Computed values

MVS predicts that Pb2CdS3 [P-3m1] has a calculated max. energy gap near EF of 1.040 eV and a calculated electronic gap between occupied and empty levels of 1.040 eV.

DD-r2SCANH predicts that Rb2ReFCl5 [I4mm] has a calculated max. energy gap near EF of 4.958 eV, a calculated electronic gap between occupied and empty levels of 4.958 eV and a largest atomic spin magnetic moment of 1.736 μ_B.

PBEsol predicts that lithium bromide [P42/mnm] has a calculated max. energy gap near EF of 4.828 eV and a calculated electronic gap between occupied and empty levels of 4.828 eV. Experiment gives LiBr (Fm-3m) a band gap of 7.6 eV.

HSE06+D3(BJ) gives the neutral point defect Vac_S (site 1 of 2) in VS2N3Br2 [P-1] (simulation box of 32 atoms) (remark: doubtful: the cells may be in different spin or electronic states, so their differences needn't come from the stated change) a calculated max. energy gap near EF of 1.155 eV and a calculated electronic gap between occupied and empty levels of 1.155 eV.

HSE06 predicts that the point defect In_Zn in ordered Hg0.5Zn0.5Se0.25Te0.75 [P-4m2] (1/8 substitution) has a calculated max. energy gap near EF of 0.385 eV and a calculated electronic gap between occupied and empty levels of 0.000 eV.

PBE0 gives cubic strontium titanium oxide a calculated max. energy gap near EF of 4.033 eV and a calculated electronic gap between occupied and empty levels of 4.033 eV. In experiments on SrTiO3 (Pm-3m), the band gap is 3.2 eV (cubic perovskite).

r²SCAN predicts that the point defect Pb_Sn (site 2 of 2) in ordered Sn0.5Ge0.5O2 [Pmmm] (1/6 substitution) has a calculated max. energy gap near EF of 1.208 eV and a calculated electronic gap between occupied and empty levels of 1.208 eV.

HSE06 gives BaB6 [Pm-3m] a calculated max. energy gap near EF of 0.277 eV and a calculated electronic gap between occupied and empty levels of 0.277 eV.

mBJ predicts that ordered Ga0.4Al0.6P [R3m] has a calculated max. energy gap near EF of 2.378 eV and a calculated electronic gap between occupied and empty levels of 2.378 eV.

WC gives wurtzite boron nitride a calculated max. energy gap near EF of 5.148 eV and a calculated electronic gap between occupied and empty levels of 5.148 eV. Experiment gives BN (hexagonal, P63/mmc) a band gap of 6.4 eV (approximate).

HISS gives a neutral Pd vacancy in RaPdO3 [P63mc] (30-atom cell) (remark: doubtful) a calculated max. energy gap near EF of 1.059 eV.

HSE06 gives ordered Ge0.4375Si0.5625 [Cm] a calculated max. energy gap near EF of 0.979 eV and a calculated electronic gap between occupied and empty levels of 0.979 eV.

r2SCAN+rVV10 gives the point defect Nb_Hf in HfZr2S6 [R-3] (1/4 substitution) a calculated max. energy gap near EF of 0.912 eV and a calculated electronic gap between occupied and empty levels of 0.000 eV.

M06-2X predicts that copper(I) dicyanamide [Cmcm] has a calculated max. energy gap near EF of 6.120 eV and a calculated electronic gap between occupied and empty levels of 6.120 eV.

HLE16 predicts that CrPO5 [Cc] has a calculated max. energy gap near EF of 0.828 eV and a calculated electronic gap between occupied and empty levels of 0.828 eV.

HSE06 gives ordered W0.75Mo0.25Se1.25Te0.75 [P1] a calculated max. energy gap near EF of 1.362 eV and a calculated electronic gap between occupied and empty levels of 1.362 eV.

HSE12s predicts that Sn substituting for Nb in Ba2LaNbO6 [C2/m] (25% Sn) has a calculated max. energy gap near EF of 4.260 eV, a calculated electronic gap between occupied and empty levels of 0.000 eV, a net μ_spin per cell of 1 μ_B and a largest atomic spin magnetic moment of 0.151 μ_B.

HISS predicts that the neutral point defect O_i in NaRhS2 [R-3m] (simulation box of 28 atoms) has a calculated max. energy gap near EF of 2.855 eV and a calculated electronic gap between occupied and empty levels of 2.855 eV.

HSE06 gives rubidium copper trichloride [C2/c] a calculated max. energy gap near EF of 2.841 eV, a calculated electronic gap between occupied and empty levels of 2.585 eV and a largest atomic spin magnetic moment of 0.651 μ_B.

LC-ωPBE gives the point defect Sn_S (site 3 of 3) in hafnium trisulphide [P21/m] (1/24 substitution) a calculated max. energy gap near EF of 5.520 eV and a calculated electronic gap between occupied and empty levels of 5.520 eV. In experiments on undoped HfS3 (monoclinic P2_1/m, P21/m), the band gap is 2.45 eV (single crystal, UV-VIS absorption).

DD-RSH-CAM gives the neutral point defect V_Se (site 1 of 2) in Cd5ZnSe2Te4 [P3m1] (simulation box of 48 atoms) a calculated max. energy gap near EF of 1.488 eV and a calculated electronic gap between occupied and empty levels of 1.488 eV.

HSE06 gives the point defect Pd_Zn in Ba2ZnO3 [C2/c] (1/4 substitution) a calculated max. energy gap near EF of 2.717 eV and a calculated electronic gap between occupied and empty levels of 2.717 eV.

r2SCANh predicts that the point defect Al_Zn in La2ZnPtO6 [C2/m] (1/4 substitution) has a calculated max. energy gap near EF of 1.579 eV, a calculated electronic gap between occupied and empty levels of 0.113 eV, a net μ_spin per cell of 1 μ_B and a largest atomic spin magnetic moment of 0.307 μ_B.

RS-DDH gives Cs2LaBiSe4 [P2/m] a calculated max. energy gap near EF of 2.546 eV and a calculated electronic gap between occupied and empty levels of 2.546 eV.